Computed values

* body-centered cubic niobium: optB88-vdW bulk modulus 172 GPa; vs lab value: bulk modulus 170 GPa
* Bi2MnTe4 (R-3m, #166): vdW-DF-cx volume 31.7 Å³/atom; vs lab value: volume 31.69 Å³/atom (diffraction)
* WVZrC2(11-20) surface (R3m, #160), 9.3 Å slab: DFT (LDA) work function 3.79 eV
* bismuth oxytelluride (Bi2O2Te) (I4/mmm, #139), (101) facet, 7.6 Å slab: DFT-PBEsol ionization energy 4.17 eV
* Pb2Mo(0001) surface (P6_222, #180), 12.6 Å slab: DFT-PBEsol (remark: doubtful: the cell's symmetry or starting geometry may have kept it from a lower structure) surface energy 0.76 J/m2
* baddeleyite-type hafnium oxide(010) surface, 10.3 Å slab: DFT-PBEsol ionization energy 3.66 eV
* Zn2CdO3 (P3m1, #156), neutral cadmium on the zinc site (site 1 of 4), 36-atom simulation cell: DFT-PBEsol mean outward shift of the defect site's first shell of neighbours 0.186 Å, largest shift of a host atom 0.196 Å
* anti-PbCl2-type cesium selenide, neutral selenium self-interstitial, 24-atom simulation cell: DFT-PBEsol largest shift of a host atom 1.041 Å
* SnGa4Ba(11-20) surface (P3m1, #156), 9.5 Å slab: PET-OMat-S (machine-learned potential) surface energy 0.39 J/m2
* CoNiSi4 (P4/mmm), (101) surface, 12.4 Å film: DFT-PBE mean distance to the nearest neighbour 2.306 Å, distance between the film's outermost nuclei 10.72 Å, shortest distance between two atoms 2.272 Å
* cubic copper diselenide(001) surface, 9.0 Å slab: DFT (LDA) density of states within about 0.2 eV of the Fermi level 0.647 states/eV per atom
* Pt3PdGeSi3 (Pm), neutral Pt vacancy (next to 1 Ge, 2 Pd, 2 Pt and 5 Si), 32-atom cell: DFT-PBEsol density of states within about 0.4 eV of the Fermi level 0.266 states/eV per atom
* ordered InSe0.5S0.5 (P6_3mc, #186), freestanding sheet, layer count 1: HSE06@PBE (remark: doubtful) electron affinity 4.28 eV
* Co2MoB4(001) surface (Immm, #71), 6.2 Å slab: DFT-r2SCAN mean distance to the nearest neighbour 1.928 Å, distance between the film's outermost nuclei 4.441 Å, shortest distance between two atoms 1.796 Å
* SnSiGe2O8 (Pmmm): DFT-PBEsol volume 9.8 Å³/atom
* 3C-silicon carbide (F-43m, #216), silicon-site aluminum, 1-in-27 replacement: DFT-PBE (remark: doubtful: the moment doesn't fit the electron count, so bands are partly filled on this k-mesh) net spin moment of the cell 0.727 μB, largest spin moment on one atom 0.023 μB